tetragonal CaLaZn (space group I4mm, No. 107), ε_[100] = +0.8%, uniaxial / r2SCAN meta-GGA / volume per atom 30.8 Å³/atom
monoclinic Mo3Zr4 (space group C2/m, No. 12) / PET-OMat-S (machine-learned potential) / volume per atom 19.3 Å³/atom
Sn4GeSi3 (space group Amm2) / MACE-MPA-0 (machine-learned potential) / volume per atom 27.6 Å³/atom
Ta2TiBi (space group Cmcm) / DFT (PBEsol) / volume per atom 19.4 Å³/atom
tetragonal As2Cr3O2Pb2 (space group I-4m2, No. 119) / r2SCAN meta-GGA / volume per atom 17.2 Å³/atom
rhombohedral Ag4Cl5Cu (space group R3m, No. 160), biaxial ε∥ = +1.6%, (0001) plane / DFT (PBEsol) / volume per atom 23.8 Å³/atom
rhombohedral Ag2Cl6KP (space group R3, No. 146) / PET-MAD-S 1.6 (machine-learned potential) / volume per atom 28.0 Å³/atom
cubic F6MnTc (space group Fm-3m, No. 225), alternating spin-up and spin-down (111) planes / DFT (PBEsol) (remark: doubtful: a missing or small moment may come from starting with too little spin, or none) / volume per atom 15.8 Å³/atom
trigonal AuInNi8Sn2 (space group P3m1, No. 156) / vdW-DF2 / volume per atom 15.5 Å³/atom
orthorhombic CoGeHf (space group Pnma, No. 62), biaxial ε∥ = +1.5%, (010) plane / DFT (PBEsol) / volume per atom 14.9 Å³/atom
rock-salt lead(II) selenide, P = 2 GPa / r2SCAN meta-GGA / volume per atom 28.5 Å³/atom [expt.: PbSe (Fm-3m) at ambient pressure: volume = 28.45 Å³/atom (120 K, diffraction)]
monoclinic CdCu2GeS3Se (space group Cm, No. 8) / PET-OMat-S (machine-learned potential) / volume per atom 21.1 Å³/atom
moganite (silicon dioxide), biaxial ε∥ = +1.6%, (010) plane / MACE-MPA-0 (machine-learned potential) / volume per atom 14.2 Å³/atom [expt.: unstrained SiO2 (C2/c): volume = 12.67 Å³/atom (298 K, diffraction)]
ZrSc2Pt3In3 (space group Amm2) / HSE12 / volume per atom 19.2 Å³/atom
Cs2TlCl3 (space group Immm) / PET-OMAD-S (machine-learned potential) / volume per atom 37.5 Å³/atom
tetragonal AlIr3 (space group I4/mcm, No. 140), biaxial ε∥ = +2%, (001) plane / SG4 / volume per atom 14.1 Å³/atom
double perovskite Sr2AlTaO6 (space group Fm-3m), +2% uniaxial strain along [110] / r2SCAN meta-GGA / volume per atom 12.0 Å³/atom
trigonal Mg5P4Sr (space group P-3m1, No. 164) / DFT (PBEsol) / volume per atom 20.9 Å³/atom
triclinic C2H4FNS (space group P-1, No. 2) / rev-vdW-DF2 (remark: doubtful: two programs disagree under rev-vdW-DF2) / volume per atom 11.1 Å³/atom
monoclinic Ge2MoSi4Ta2 (space group C2, No. 5), P = 12 GPa / r2SCAN meta-GGA / volume per atom 13.8 Å³/atom
tetragonal Ba2Hf3O9Sr (space group P4/mmm, No. 123), P = 3 GPa / CHGNet 0.3.0 (machine-learned potential) / volume per atom 14.4 Å³/atom
Lu2Ni8ZnAu (space group P-4m2) / r2SCAN meta-GGA / volume per atom 13.2 Å³/atom
triclinic C10H16N2O2 (space group P-1, No. 2), P = 1 GPa / vdW-DF-cx / volume per atom 7.4 Å³/atom [expt.: C10H16N2O2 (P-1) at ambient pressure: volume = 8.25 Å³/atom (150 K, diffraction)]
orthorhombic BaBi4CaMg2 (space group Imma, No. 74) / PET-OMAD-S (machine-learned potential) / volume per atom 31.3 Å³/atom
hexagonal CuSiY (space group P6_3/mmc, No. 194) / DFT-LDA / volume per atom 17.6 Å³/atom [expt.: volume = 18.49 Å³/atom (diffraction)]
orthorhombic lanthanum tantalate, ε_[100] = +1.5%, uniaxial / SevenNet-0+D3(BJ) (machine-learned potential) / volume per atom 13.8 Å³/atom [expt.: unstrained LaTaO4 (Cmc21): volume = 13.63 Å³/atom (diffraction)]
hexagonal Co2La3NiSn3 (space group P-62m, No. 189) / DFT-LDA / volume per atom 20.4 Å³/atom
Pb2RuTaO6 (space group P4/mmm), at 15 GPa / TM / volume per atom 12.2 Å³/atom
Sr2TaNO3 (space group Immm), at 8 GPa / r2SCAN meta-GGA / volume per atom 14.1 Å³/atom
rhombohedral graphite (C) (space group R-3m), -1.5% uniaxial strain along [11-20] / DFT-LDA / volume per atom 8.3 Å³/atom [expt.: unstrained C (R-3m): volume = 8.74 Å³/atom (diffraction)]
trigonal Al6As8BSc (space group P3m1, No. 156) / SevenNet-l3i5 (machine-learned potential) / volume per atom 23.0 Å³/atom
tetragonal AgO2Rb5Te (space group P4/mmm, No. 123) / PBE0 / volume per atom 34.5 Å³/atom